DFT results

Ta substituting for Zr in ZrCoNiSi2 in I-4m2 (1 in 5) was studied in PBE (remark: doubtful), where its total magnetic moment per cell equals 2.373 Bohr magnetons.
CSi3 in R-3, no. 148 was studied in PET-MAD-S 1.6 (machine-learned potential), where its volume equals 13.4 Å^3/atom.
A neutral vacant Zn site (Va_Zn) in ZnO (zinc oxide) in F-43m, no. 216 (Zn-rich case, periodic cell with 32 atoms) was studied in r2SCAN+D4, where its defect formation energy equals 6.17 eV.
WC-type tantalum nitride was studied in rev-vdW-DF2, where its density of electronic states g(E) within roughly 0.2 eV on either side of the Fermi level equals 0.035 states/eV per atom.
Within r2SCAN+D3(BJ), a nanosheet of BiSbSeTe2 in P21/m, no. 11 (2 layers thick) is found to have a ⟨d_NN⟩ of 2.964 Å, a thickness between the outermost atoms of 17.41 Å and a mean interlayer spacing ⟨d⟩ of 10.26 Å.
Within SevenNet-l3i5 (machine-learned potential), chalcopyrite ZnGeAs2 in I-42d is found to have a heat of formation of -0.17 eV per atom. Measurements on ZnGeAs2 (I-42d) find a formation enthalpy of -73.2 kJ/mol.
The (101) facet of PdPb2 in I4/mcm, no. 140 (thickness t = 11.1 Å) was studied in r2SCAN, where its work function equals 4.03 eV.
Within PBEsol, the (100) facet of LaSi2TaO8 in I-4m2, no. 119 (thickness t = 10.3 Å) is found to have an EA of 3.90 eV.
A slab cut parallel to the (110) plane of TaC (tantalum carbide) (~9 Å thick, outermost Ta replaced by V) was studied in PBE, where its work function equals 4.41 eV.
Within PBE+D3(BJ), a nanosheet of LaTe3 (lanthanum tritelluride) in Cmcm, no. 63 (1-layer-thick film) is found to have a work function of 4.94 eV. Measurements on LaTe3 (Cmcm) find a work function of 4.7 eV (film, 20 nm, (010) face, Kelvin probe force microscopy immediately after exfoliation).
The (10-10) facet of NiAs-type vanadium phosphide (thickness t = 8.1 Å) was studied in PBE, where its γ_surf equals 1.59 J/m².
A Zr atom occupying a Ti lattice site (Zr_Ti) (site 7 of 7) in HfTi7Si8 in Pm, no. 6 (site fraction 1/14) was studied in r2SCAN, where its density of electronic states g(E) within roughly 0.4 eV on either side of the Fermi level equals 0.361 states/eV per atom.